Simulation summary

silicon(IV) oxide (C2/m), substitutional Se impurity at the O site (site 2 of 8), 1 in 24 by r2SCAN+D4 → calculated widest gap near the Fermi level 4.745 eV, calculated gap between filled and empty levels 4.745 eV [expt.: undoped SiO2 (phase not stated): band gap 9.0 eV (indirect)]
Al₂Ga₄AsSb₅ (P1), substitutional In impurity at the Ga site (next to 4 Sb), 1 in 12 by DD-PBE0 → calculated widest gap near the Fermi level 0.774 eV, calculated gap between filled and empty levels 0.774 eV
yttrium scandium indium nitride (YSc₂InN₄) (Cmmm), neutral In-on-Sc antisite defect, 32-atom cell by GW (G₀W₀@PBEsol) → calculated widest gap near the Fermi level 1.898 eV, calculated gap between filled and empty levels 1.898 eV
AlAgSiS₄ (I4̄), substitutional Ni impurity at the Al site, 1 in 5 by HSE → calculated widest gap near the Fermi level 2.497 eV, calculated gap between filled and empty levels 1.277 eV, net spin moment of the cell 3 μB, largest spin moment on one atom 1.600 μB
InGa2As3 (Pmm2), neutral Ga-on-In antisite, 24-atom cell by HSE → calculated widest gap near the Fermi level 0.834 eV, calculated gap between filled and empty levels 0.834 eV
germanium(IV) selenide (Fdd2), substitutional Be impurity at the Ge site (site 2 of 2), 1 in 12 by GGA-PBEsol → calculated widest gap near the Fermi level 1.268 eV, calculated gap between filled and empty levels 1.268 eV [expt.: undoped GeSe2 (amorphous): optical gap 2.25 eV]
rhombohedral bismuth triselenide, substitutional Te impurity at the Se site (6-fold site), 1 in 21 by r2SCANh+SOC → calculated widest gap near the Fermi level 0.268 eV, calculated gap between filled and empty levels 0.268 eV [expt.: undoped Bi2Se3 (tetradymite, R-3m): band gap 0.27 eV (298 K)]
K3AlO3 (C2/m) by HSE → calculated widest gap near the Fermi level 4.598 eV, calculated gap between filled and empty levels 4.598 eV
wolframite-type magnesium molybdate, substitutional Se impurity at the Mo site, 1 in 4 by SCAN+rVV10 → calculated widest gap near the Fermi level 2.602 eV, calculated gap between filled and empty levels 2.602 eV [expt.: undoped MgMoO4 (C2/m): band gap 4.97 eV (single crystal, optical absorption edge)]
ordered Ga₀.₄Al₀.₆P₀.₂As₀.₈ (R3m), neutral Al-on-P antisite defect, 70-atom cell by GW (G₀W₀@r2SCAN) → calculated widest gap near the Fermi level 1.121 eV
Cs₂GeSb₂ (C2/c) by mBJ → calculated widest gap near the Fermi level 0.975 eV, calculated gap between filled and empty levels 0.975 eV
Mg2Al4Si5O18 (Cccm), neutral Al vacancy (site 2 of 2), 58-atom cell by GW (G₀W₀@r2SCAN) → calculated widest gap near the Fermi level 2.952 eV, calculated gap between filled and empty levels 2.671 eV
yttrium bismuth chloride (YBiCl₆) (C2), substitutional Se impurity at the Cl site (site 2 of 3), 1 in 24 by vdW-DF-C09 → calculated widest gap near the Fermi level 2.872 eV, calculated gap between filled and empty levels 0.561 eV
rubidium mercury fluoride (RbHg₂F₅) (Immm) by revM11 → calculated widest gap near the Fermi level 8.761 eV, calculated gap between filled and empty levels 8.761 eV
strontium aluminum phosphide (SrAl₂P₂) (P6₃/mmc) by r2SCAN50 → calculated widest gap near the Fermi level 2.628 eV, calculated gap between filled and empty levels 2.628 eV
In2Al4AsSb5 (P1) by r²SCAN → calculated widest gap near the Fermi level 0.719 eV, calculated gap between filled and empty levels 0.719 eV
ordered Ga₀.₈₇₅Al₀.₁₂₅P₀.₅As₀.₅ (R3m), neutral As vacancy defect (site 1 of 4), 48-atom cell by HSE (remark: doubtful) → calculated widest gap near the Fermi level 0.534 eV, net spin moment of the cell 1 μB, largest spin moment on one atom 0.128 μB
ferroelectric lithium metaniobate (R3c) by HSE12s → calculated widest gap near the Fermi level 5.293 eV, calculated gap between filled and empty levels 5.293 eV [expt.: optical gap 3.68 eV (direct, stoichiometric composition)]
tantalum(V) oxide (Cmmm), substitutional Sn impurity at the Ta site, 12.5% Sn by HSE → calculated widest gap near the Fermi level 3.749 eV, calculated gap between filled and empty levels 0.000 eV [expt.: undoped Ta2O5 (phase not stated): band gap 4.2 eV (300 K)]
strontium thioaluminate (Cccm), neutral Sr vacancy defect, 28-atom cell by r2SCAN+rVV10 → calculated widest gap near the Fermi level 3.651 eV, calculated gap between filled and empty levels 0.211 eV
delafossite silver indium oxide (R3̄m), substitutional vanadium impurity at the In site, 1 in 7 by AK13 → calculated widest gap near the Fermi level 0.963 eV, calculated gap between filled and empty levels 0.000 eV [expt.: AgInO2 (R-3m): optical gap 2.1 eV (from a Tauc plot, at an unstated temperature, by diffuse reflectance, on a powder)]
nickel orthogermanate (Fd3̄m), substitutional Nb impurity at the Ge site, 1 in 4 by HSE → calculated widest gap near the Fermi level 3.307 eV, calculated gap between filled and empty levels 0.211 eV, net spin moment of the cell 15 μB, largest spin moment on one atom 1.721 μB
gallium aluminum antimonide (Ga₄Al₃Sb₇) (P1) by LDA → calculated widest gap near the Fermi level 0.455 eV, calculated gap between filled and empty levels 0.455 eV
dilead trioxide (R3̄) by GGA-PBEsol → calculated widest gap near the Fermi level 1.147 eV, calculated gap between filled and empty levels 1.147 eV
LiSrHTa₂O₇ (Ama2) by HSE → calculated widest gap near the Fermi level 3.869 eV, calculated gap between filled and empty levels 3.869 eV
hexagonal GaTe (P63/mmc), Ca substituting for Ga, 1 in 16 by HSE → calculated widest gap near the Fermi level 0.600 eV, calculated gap between filled and empty levels 0.000 eV [expt.: GaTe (P63/mmc): smallest direct gap 1.45 eV (film, optical transmission)]
kesterite-type CZGeS, substitutional Ti impurity at the Zn site, 1 in 4 by HISS (remark: doubtful) → calculated widest gap near the Fermi level 1.634 eV [expt.: undoped Cu2ZnGeS4 (I-4): band gap 2.07 eV (300 K, optical transmission)]
tantalum vanadium oxide (TaVO₅) (Pmc2₁), neutral vanadium-on-Ta antisite defect, 28-atom cell by DSH → calculated widest gap near the Fermi level 3.805 eV, calculated gap between filled and empty levels 3.805 eV
ordered Sn₀.₃₇₅Ge₀.₆₂₅Se₀.₁₂₅Te₀.₈₇₅ (P1), substitutional P impurity at the Te site (site 2 of 7), 1 in 14 by HSE → calculated widest gap near the Fermi level 0.284 eV, calculated gap between filled and empty levels 0.000 eV
Ag₂TeI₆, substitutional Sb impurity at the Te site in a sheet, 1 in 4 by PBEsol+D3 → calculated widest gap near the Fermi level 1.197 eV, calculated gap between filled and empty levels 0.000 eV
Be2Zn3Se5 (R3m), neutral Be-on-Zn antisite (site 2 of 3), 40-atom cell by HISS → calculated widest gap near the Fermi level 3.527 eV, calculated gap between filled and empty levels 3.527 eV
strontium pyroantimonate (Imma), neutral Sb vacancy defect (site 1 of 2), 44-atom cell by GGA-PBEsol (remark: doubtful) → calculated widest gap near the Fermi level 1.304 eV [expt.: undoped Sr2Sb2O7 (weberite, Imma): band gap 4.0 eV]